- tetragonal FeGa₃Sc₄ (110) [P4/mmm, #123], 11.3 Å film: HSE06 DOS within ~0.2 eV of E_F 0.440 states/eV per atom
- Au₄LaY, film with its surfaces parallel to the (101) planes, about 10 Å thick, with Ag for the outermost Au: r2SCAN DOS within ~0.2 eV of E_F 0.530 states/eV per atom
- hexagonal FeGa₃Ge₂La₃ (10-10) [P-62m, #189], 6.2 Å film: N12 DOS within ~0.2 eV of E_F 1.162 states/eV per atom
- Ta2Nb5, (0001) film, about 13 Å thick ({111} on the underlying cubic axes), with Ti for the outermost Ta: HISS DOS within ~0.2 eV of E_F 0.936 states/eV per atom
- Fe₂Pt, film with its surfaces parallel to the (001) planes, about 11 Å thick, with Cu for the outermost Fe: LDA (remark: doubtful) DOS within ~0.2 eV of E_F 0.735 states/eV per atom, spin polarisation of the electronic states near the Fermi level -64.38 %
- tetragonal AgRuTi₄ (110) [P4/mmm, #123], 6.4 Å film: HSEsol DOS within ~0.2 eV of E_F 0.671 states/eV per atom
- hexagonal Ag₃MgZn₃ (0001) [P6₃/m, #176], 9.0 Å film: r2SCAN DOS within ~0.2 eV of E_F 0.395 states/eV per atom
- tetragonal Ca₂PSb₂Sc₂ (100) [I4/mmm, #139], 7.2 Å film: r2SCAN DOS within ~0.2 eV of E_F 0.641 states/eV per atom
- tetragonal AlMgNi₂ [P4/mmm, #123]: LDA DOS within ~0.2 eV of E_F 0.516 states/eV per atom, mean Fermi velocity ⟨v_F⟩ 5.104 10⁵ m/s
- tetragonal Au₂Ni (110) [I4/mmm, #139], 4.0 Å film: HSE06 DOS within ~0.2 eV of E_F 0.335 states/eV per atom, spin polarisation of the electronic states near the Fermi level -8.52 %, maximum spin magnetic moment on a single atom 1.041 Bohr magnetons
- monoclinic F₆PdTa [C2/m, #12], freestanding sheet, 1 layer: r²SCAN+D3(BJ) DOS within ~0.2 eV of E_F 0.606 states/eV per atom
- tetragonal Ag₂BaIn₂ (100) [P4/nmm, #129], 9.5 Å film: r2SCAN DOS within ~0.2 eV of E_F 0.728 states/eV per atom
- tetragonal Ag₄Zr [I4/m, #87]: LDA DOS within ~0.2 eV of E_F 0.426 states/eV per atom
- NbCuTe2 [P21/m], (010) surface, 3.8 Å film: PBEsol DOS within ~0.2 eV of E_F 0.918 states/eV per atom
- hexagonal Fe₃Sn [P6₃/mmc, #194]: HSE06 DOS within ~0.2 eV of E_F 0.295 states/eV per atom, spin polarisation of the electronic states near the Fermi level -18.73 %, maximum spin magnetic moment on a single atom 2.936 Bohr magnetons [measured: ordered moment 2.27 μB (single crystal, for Fe, 2 K, SQUID saturation magnetisation per Fe)]
- hexagonal Au₂Ga₂HfLa (11-20) [P-6m2, #187], 8.9 Å film: SG4 DOS within ~0.2 eV of E_F 0.872 states/eV per atom
- orthorhombic AsNbP₂Ta₂ (010) [Amm2, #38], 14.9 Å film: PBEsol DOS within ~0.2 eV of E_F 0.380 states/eV per atom
- tetragonal Mo₃Nb₂Ta (110) [P4/mmm, #123], 4.5 Å film: r2SCAN DOS within ~0.2 eV of E_F 1.225 states/eV per atom
- Zn2InSb2 [P-3m1], (10-11) surface, 13.4 Å film: TASK DOS within ~0.2 eV of E_F 0.325 states/eV per atom
- tetragonal NbPd₄ (100) [I4/m, #87], 9.4 Å film: vdW-DF3-opt2 DOS within ~0.2 eV of E_F 0.681 states/eV per atom
- Mn3Ga4 [R-3m]: r2SCAN DOS within ~0.2 eV of E_F 0.435 states/eV per atom, spin polarisation of the electronic states near the Fermi level -25.99 %, maximum spin magnetic moment on a single atom 3.162 Bohr magnetons
- lanthanum (La), film with its surfaces parallel to the (0001) planes, about 15 Å thick: LDA DOS within ~0.2 eV of E_F 2.464 states/eV per atom
- tetragonal MoNTa (101) [P4/nmm, #129], 5.7 Å film: r2SCAN DOS within ~0.2 eV of E_F 0.688 states/eV per atom
- FePt₂Ti, film with its surfaces parallel to the (100) planes, about 8 Å thick ({110} on the underlying tetragonal axes), with Ni for the outermost Fe: LDA (remark: doubtful) DOS within ~0.2 eV of E_F 0.975 states/eV per atom, spin polarisation of the electronic states near the Fermi level -37.63 %, maximum spin magnetic moment on a single atom 2.173 Bohr magnetons
- tetragonal Fe₄Pt₅V [P4/mmm, #123]: optB88-vdW DOS within ~0.2 eV of E_F 0.719 states/eV per atom, spin polarisation of the electronic states near the Fermi level -19.31 %, maximum spin magnetic moment on a single atom 2.901 Bohr magnetons
- tetragonal Mo₂Ti₃Zn (101) [P4/mmm, #123], 9.0 Å film: r²SCAN+SOC (remark: doubtful: the average over energy may be far from the value at the Fermi level itself, and can even change the other way) DOS within ~0.2 eV of E_F 1.038 states/eV per atom
- hexagonal Ni₂TeY₂ (11-20) [P-6m2, #187], 6.0 Å film: r2SCAN DOS within ~0.2 eV of E_F 0.601 states/eV per atom
- tetragonal La₃Zn₂ (001) [I4/mmm, #139], 9.5 Å film: PBEsol DOS within ~0.2 eV of E_F 0.994 states/eV per atom
- monoclinic AlCoLa (010) [P2₁/c, #14], 8.8 Å film: PBEsol DOS within ~0.2 eV of E_F 0.780 states/eV per atom
- tetragonal AlTa₂ [I4/mcm, #140]: r2SCAN DOS within ~0.2 eV of E_F 0.540 states/eV per atom
- tetragonal praseodymium oxytelluride (Pr₂O₂Te) [I4/mmm, #139]: PBEsol DOS within ~0.2 eV of E_F 2.901 states/eV per atom, spin polarisation of the electronic states near the Fermi level 100 %, maximum spin magnetic moment on a single atom 1.845 Bohr magnetons
- orthorhombic TiZn₆Zr₅ (010) [Cmmm, #65], 13.8 Å film: PBEsol DOS within ~0.2 eV of E_F 0.746 states/eV per atom